DFT results

Experiment gives BaF2 (Fm-3m) a band gap of 10.6 eV (probably a direct gap, at 298 K, by two-photon absorption). At the B3LYP level, cubic BaF2 [Fm-3m] shows a computed band gap of 9.08 eV.
According to rev-vdW-DF2, Pb$_{2}$AsF [#59] has a computed band gap of 0.00 eV.
According to r²SCAN+D3(BJ), BaIn$_{2}$Al$_{2}$ [#44] (+2.4% biaxial strain in the (001) plane) has a computed band gap of 0.00 eV.
Experimentally, unstrained CaF2 (Fm-3m) has a band gap of 12.1 eV (bulk). At the r2SCAN meta-GGA level, CaF$_{2}$ [#225] (+6.75% shear strain between [001] and [110]) shows a computed band gap of 8.04 eV.
Experimentally, Y2O2S (P-3m1) has a band gap of 4.6 eV. At the DFT (PBEsol) level, hexagonal Y2O2S [P-3m1] shows a computed band gap of 2.88 eV.
In experiments on BN (P-6m2), the optical gap is 6.04 eV (deep-UV cryogenic micro-photoluminescence of the exciton). According to HSE06 hybrid DFT, BN [#187] has a computed band gap of 5.70 eV.
According to GW (G0W0 from PBE), NaZnAs [#129] (+2.25% biaxial strain in the (001) plane) has a computed band gap of 0.85 eV.
Experimentally, unstrained HfB2 (phase not stated) has a band gap of 0 eV (metallic, no gap). According to DFT (PBEsol), HfB$_{2}$ [#191] (on the lattice of AlB2) has a computed band gap of 0.00 eV.
At the HSE06@PBE level, Ge$_{5}$Si$_{3}$ [#25] (+1.5% uniaxial strain along [100]) shows a computed band gap of 0.89 eV.
At the SCAN level, In2PSb [P3m1] (-0.5% biaxial strain in the (0001) plane) shows a computed band gap of 0.00 eV.
Experimentally, unstrained SbSI (phase not stated) has an optical gap of 1.88 eV (single crystal, light polarized parallel to spontaneous polarization, optical absorption). At the HSE06@PBE level, SbSI [P21/m] (-1.5% uniaxial strain along [100]) (remark: doubtful: the cells may differ in a second way, such as a distortion that only some of them made, so their differences needn't come from the stated change) shows a computed band gap of 1.95 eV.
As measured, unstrained SrTiO3 (Pm-3m) has a band gap of 3.2 eV (bulk). At the HSE06 hybrid DFT level, cubic SrTiO$_{3}$ (-4.5% biaxial strain in the (111) plane, other dimensions held) shows a computed band gap of 3.41 eV.